DFT results

| crystal | symmetry | case | observed | theory | result |
|---|---|---|---|---|---|
| Hg4SSeTe2 | #156 | uniaxial strain ε = +2.4% along [0001] | - | r²SCAN | unit-cell parameter a 4.438 Å; cell length c 30.00 Å; D_calc 7.585 g cm⁻³; average nearest-neighbor distance 2.713 Å; d_min(Se–first shell) 2.703 Å; maximum first-shell Se–neighbour separation r_max 2.724 Å |
| MgMn6Sn6 | #191 | in the ferromagnetic phase | MgMn6Sn6 (P6/mmm): a = 5.517, c = 9.032 Å (powder, X-ray diffraction) | GGA-PBEsol | unit-cell parameter a 5.362 Å; cell length c 8.798 Å; D_calc 8.083 g cm⁻³; average nearest-neighbor distance 2.708 Å |
| As3Ga5P2 | #44 | uniaxial strain ε = +1% along [010] | - | GGA-PBEsol | unit-cell parameter a 3.941 Å; unit-cell edge length b 19.89 Å; cell length c 5.539 Å; D_calc 4.861 g cm⁻³; average nearest-neighbor distance 2.389 Å; d_min(Ga–first shell) 2.364 Å |
| Hf2N5Ti3 | #166 | (0001) in-plane biaxial strain of +1% | - | GGA-PBE | unit-cell parameter a 3.140 Å; cell length c 37.31 Å; D_calc 8.922 g cm⁻³; average nearest-neighbor distance 2.187 Å; d_min(N–first shell) 2.144 Å; maximum first-shell N–neighbour separation r_max 2.228 Å |
| Ge3N4 | I-43d | - | Ge3N4 (hexagonal): density 5.25 g/cm³ (powder, 298 K) | GGA-PBE | unit-cell parameter a 6.874 Å; D_calc 5.602 g cm⁻³; average nearest-neighbor distance 1.864 Å |
| SrHfZn6Ge3 | P-6 | - | - | GGA-PBEsol | unit-cell parameter a 7.473 Å; cell length c 3.974 Å; D_calc 7.571 g cm⁻³; average nearest-neighbor distance 2.605 Å; d_min(Zn–first shell) 2.505 Å; maximum first-shell Zn–neighbour separation r_max 2.954 Å |
| orthorhombic perovskite KNbO3 | - | (100) in-plane biaxial strain of +1% | KNbO3 (perovskite, Amm2): a = 4.007 Å (on the paper's own axes); unstrained KNbO3 (Amm2): density 4.59 g/cm³ (298 K) | GGA-PBEsol | unit-cell parameter a 3.943 Å; unit-cell edge length b 5.738 Å; cell length c 5.755 Å; D_calc 4.591 g cm⁻³; average nearest-neighbor distance 2.069 Å; d_min(Nb–first shell) 1.877 Å |
| ReS4Ta | #164 | at p = 6 GPa | - | PBE+D3(BJ) | unit-cell parameter a 3.182 Å; cell length c 22.41 Å; D_calc 8.373 g cm⁻³; average nearest-neighbor distance 2.407 Å; average Ta-site bond length (6 nearest neighbors) 2.432 Å |